{"compound": "ordered Ta₀.₄Nb₀.₆P", "space_group": "#187", "method": "PET-MAD-S 1.6 (machine-learned potential)", "E_form [eV per atom]": -1.08}
{"compound": "GeSe", "space_group": "F-43m", "method": "SCAN", "remark": "doubtful: it includes the strain energy of another functional's geometry", "E_form [eV per atom]": 0.11, "lab value": "GeSe (Pnma): formation enthalpy -50.3 kJ/mol, or -0.261 eV/atom (298.15 K, fluorine combustion calorimetry)"}
{"compound": "Tl2Ga2SbBi3", "space_group": "Pm", "system": "-1.2% biaxial strain in the (001) plane", "method": "GGA-PBEsol", "first-shell Ga bond distance (max.) [Å]": 3.044, "relative change in the (001) interplanar spacing [%]": 1.548}
{"compound": "cubic SrSnO₃", "space_group": "#221", "method": "WC", "remark": "doubtful", "m_h* (harmonic average over directions) [m0]": 1.008}
{"compound": "Al3PAs2", "space_group": "Cc", "method": "GGA-PBE", "theoretical density [g/cm3]": 3.206, "mean nearest-neighbour (NN) spacing [Å]": 2.420, "lattice parameter along the a axis [Å]": 6.924, "cell length b [Å]": 12.00, "lattice parameter c [Å]": 6.923, "∠(a, c) of the conventional cell [degrees]": 109.4}
{"compound": "Ga₂Al₂PSb₃", "space_group": "#6", "system": "biaxially strained by +0.75% in the (001) plane", "method": "GGA-PBEsol", "E_strained − E_unstrained [meV atom⁻¹]": 1.039, "direction-averaged in-plane stress σ_ip (positive for tension) [GPa]": 0.880}
{"compound": "TaWCSi", "space_group": "#160", "method": "GGA-PBE", "E_form [eV per atom]": -0.15}
{"compound": "strontium nickel gallium oxide (Sr₂NiGaO₅)", "space_group": "#46", "method": "PBE+U", "highest spin moment of any atom [μ_B]": 1.610}
{"compound": "ordered Mg₀.₆Cd₀.₄O", "space_group": "#139", "system": "biaxially strained by +1.2% in the (100) plane", "method": "GGA-PBEsol", "volume [Å3/atom]": 11.3}
{"compound": "TiTa intermetallic", "space_group": "#65", "system": "uniaxial strain ∥ [100]: +2.4%", "method": "EAM (force field)", "softest optical mode frequency at q = 0 (negative if unstable) [cm⁻¹]": 75.25}
{"compound": "tin molybdenum sulfide (SnMoS₄)", "space_group": "#74", "system": "under an applied pressure of 1 GPa", "method": "GGA-PBEsol", "calculated VBM–CBM gap [eV]": 0.00}
{"compound": "NbS₂Cl₂", "space_group": "#12", "system": "uniaxial strain ∥ [001]: -2.4%", "method": "HSE06@PBE", "calculated VBM–CBM gap [eV]": 2.19, "lab value": "unstrained NbS2Cl2 (C2/m): band gap 1.89 eV (single crystal, 298 K, indirect, optical absorption)"}
{"compound": "MgGeN₂", "space_group": "#166", "system": "uniaxial strain ∥ [0001]: -1.6%", "method": "PET-MAD-S 1.6 (machine-learned potential)", "volume [Å3/atom]": 9.2}
{"compound": "TiSeS", "system": "free-standing 2D crystal", "method": "GGA-PBE", "remark": "doubtful", "density of states within about 0.2 eV of the Fermi energy [states/eV per atom]": 0.201}
{"compound": "SiO2", "space_group": "P6222", "method": "BKS (force field)", "volume [Å3/atom]": 13.8, "lab value": "volume 13.23 Å³/atom (diffraction)"}
{"compound": "ordered In₀.₅Al₀.₅N", "space_group": "#156", "method": "LAK", "m_h* (harmonic average over directions) [m0]": 0.546}
{"compound": "Mn2SeTe", "space_group": "P2/m", "method": "GGA-PBE", "volume [Å3/atom]": 21.9}
{"compound": "ordered Zr₀.₇₅Ti₀.₂₅N", "space_group": "#123", "system": "biaxially strained by -0.75% in the (001) plane", "method": "GGA-PBE", "lattice parameter along the a axis [Å]": 3.180, "lattice parameter c [Å]": 9.066, "theoretical density [g/cm3]": 6.839, "mean nearest-neighbour (NN) spacing [Å]": 2.208, "shortest N–neighbor distance in the first coordination shell [Å]": 2.189, "first-shell N bond distance (max.) [Å]": 2.344}
{"compound": "GaAl2As3", "space_group": "Imm2", "method": "PET-MAD-S 1.6 (machine-learned potential)", "volume [Å3/atom]": 22.9}
{"compound": "VReS₂Se₂", "space_group": "#156", "system": "in the MoReS₂Se₂ lattice", "method": "PBE+D3(BJ)", "density of states within about 0.4 eV of the Fermi energy [states/eV per atom]": 0.651, "degree of spin polarisation around E_F [%]": -8.09, "highest spin moment of any atom [μ_B]": 0.562}
{"compound": "MnFe₂Co intermetallic", "space_group": "#65", "system": "biaxially strained by +4.5% in the (100) plane", "method": "GGA-PBEsol", "volume [Å3/atom]": 11.3}
{"compound": "yttrium scandium aluminum nitride (YScAl₂N₄)", "space_group": "#65", "system": "under an applied pressure of 4 GPa", "method": "PET-MAD-S 1.6 (machine-learned potential)", "volume [Å3/atom]": 10.8}
{"compound": "Ge₂SbScTe₅", "space_group": "#156", "method": "r²SCAN", "calculated minimum direct band gap [eV]": 0.341}
{"compound": "Ir₂Co₃Ni intermetallic", "space_group": "#12", "system": "uniaxial strain ∥ [001]: -1.2%", "method": "GGA-PBEsol", "net magnetization [Bohr magnetons per atom]": 0.88}
{"compound": "PbSi₅Ge₆", "space_group": "#156", "method": "PET-MAD-S 1.6 (machine-learned potential)", "shear modulus (VRH average) [GPa]": 38.70, "Hill-averaged Young's modulus [GPa]": 97.98, "elastic stiffness coefficient c11 [GPa]": 124.6, "elastic stiffness coefficient c12 [GPa]": 44.58, "elastic stiffness coefficient c13 [GPa]": 35.88, "elastic stiffness coefficient c33 [GPa]": 146.4}
{"compound": "titanium oxide (TiO₂)", "space_group": "#136", "system": "in the SnO₂ lattice", "method": "GGA-PBEsol", "bulk modulus [GPa]": 88, "lab value": "unstrained TiO2 (rutile, P42/mnm): bulk modulus 211 GPa"}
{"compound": "KHF₂", "space_group": "#140", "system": "biaxially strained by -2.4% in the (110) plane", "method": "LDA", "lattice parameter along the a axis [Å]": 5.447, "lattice parameter c [Å]": 6.350, "theoretical density [g/cm3]": 2.756, "mean nearest-neighbour (NN) spacing [Å]": 1.506, "shortest K–neighbor distance in the first coordination shell [Å]": 2.598, "first-shell K bond distance (max.) [Å]": 2.635, "lab value": "unstrained KHF2 (tetragonal, I4/mcm): a = 5.681, c = 6.824 Å; unstrained KHF2 (α, I4/mcm): density 2.37 g/cm³ (relative density)"}
{"compound": "MnGa₄ intermetallic", "space_group": "#229", "system": "biaxially strained by +2.4% in the (001) plane", "method": "GGA-PBEsol", "theoretical density [g/cm3]": 6.384, "mean nearest-neighbour (NN) spacing [Å]": 2.417, "shortest Mn–neighbor distance in the first coordination shell [Å]": 2.417, "first-shell Mn bond distance (max.) [Å]": 2.417, "relative change in the (001) interplanar spacing [%]": -1.449}
{"compound": "cesium tin lead chloride (Cs₂SnPbCl₆)", "space_group": "#123", "system": "biaxially strained by -1% in the (001) plane", "method": "PET-MAD-S 1.6+D3(BJ) (machine-learned potential)", "volume [Å3/atom]": 34.4}
{"compound": "hafnium tungsten molybdenum nitride (HfWMo₂N₄)", "space_group": "#10", "system": "biaxially strained by +1% in the (100) plane", "method": "GGA-PBE", "first-shell N bond distance (max.) [Å]": 2.265, "relative change in the (100) interplanar spacing [%]": -0.688}
{"compound": "Ag5PS4Cl2", "space_group": "Amm2", "system": "+1% uniaxial strain along [001]", "method": "r²SCAN", "m_h* (harmonic average over directions) [m0]": 1.313}
{"compound": "gallium aluminum nitride (Ga₂AlN₃)", "space_group": "#156", "system": "+3% [11-20] uniaxial strain, lateral dimensions fixed", "method": "LDA", "m_e* [m0]": 0.21}